Calculated properties

PET-OMat-S (machine-learned potential) gives Hf2ZrTi2N5 (Cm) (remark: without LO-TO splitting) a highest Γ-point phonon frequency of 574 cm-1.
GGA-PBEsol gives orthorhombic ordered Zr0.5Ti0.5Sn (Pmn2_1) (-1.5% biaxial strain in the (010) plane) a strain-induced change in total energy of 3.422 meV per atom and an average in-plane stress (σxx + σyy)/2 (tensile > 0) of -1.735 GPa.
GGA-PBE gives orthorhombic ordered Cd0.5Hg0.5S0.5Te0.5 (Pmm2) a bulk modulus K of 42 GPa.
HSE06 predicts that SrSc2TiO6 (Imm2) (on the lattice of BaSc2TiO6) has a calculated minimum direct band gap of 4.706 eV.
GGA-PBEsol predicts that Na2Cu2TeO6 (C2/m) (+1.5% uniaxial strain along [001]) has a d_max from Cu to its first coordination shell of 1.980 Å and a ⟨ε⊥⟩ of -0.194 %.
GGA-PBE predicts that hcp copper (+1.2% biaxial strain in the (11-20) plane) (remark: doubtful) has a strain-induced change in total energy of 2.610 meV per atom.
PET-OMat-S (machine-learned potential) gives Ti2CrSi6 (C222) a volume of 13.3 A^3/atom.
GGA-PBEsol predicts that vanadium(IV) oxide(R) (no spin) has a D(E) averaged from about 0.4 eV below to about 0.4 eV above EF of 0.750 states/eV per atom and a relative energy vs. FM start of 44.77 meV per V atom.
LDA gives tetragonal ordered Hf0.5Ti0.5O2 (P4/mmm) a volume of 9.7 A^3/atom.
PBE+D3(BJ) predicts that hexagonal MoSe2TaTe2 (P-6m2) has a D(E) averaged from about 0.2 eV below to about 0.2 eV above EF of 0.842 states/eV per atom, a C11 of 48.47 GPa, a C12 of 64.44 GPa, a C13 of 30.44 GPa, a C33 of 58.33 GPa and a C44 of 23.63 GPa.
rev-vdW-DF2 gives SnMoS2Te2 (P3m1) a D(E) averaged from about 0.2 eV below to about 0.2 eV above EF of 0.586 states/eV per atom.
LDA gives cubic lithium hydride (LiH) (Fm-3m) (+1.5% uniaxial strain along [110]) a volume of 7.8 A^3/atom. In the lab, unstrained LiH (Fm-3m) shows a volume of 8.16 Å³/atom (diffraction).
rev-vdW-DF2 predicts that Mo2SSe3 (Imm2) (-1% biaxial strain in the (010) plane) (remark: doubtful) has a me* of 0.54 mₑ.
GGA-PBE gives cubic C6MnPd20Ti2 (Fm-3m) a length of lattice vector a of 11.53 Å.
GGA-PBE gives rhombohedral ordered K0.5Li0.5TaO3 (R3m) a volumetric mass density of 6.481 g/cc, an average nearest-neighbour interatomic distance of 2.024 Å, a length of lattice vector a of 5.634 Å, a c lattice constant of 14.09 Å and an average nearest-neighbor distance at the 6-coordinate K site of 2.791 Å.
GGA-PBEsol gives tetragonal Al2O6SrZr (P4/mmm) (at 3 GPa) a length of lattice vector a of 3.662 Å, a c lattice constant of 7.341 Å, a volumetric mass density of 5.544 g/cc, an average nearest-neighbour interatomic distance of 1.970 Å, a minimum first-shell distance around Al of 1.816 Å and a d_max from Al to its first coordination shell of 1.855 Å.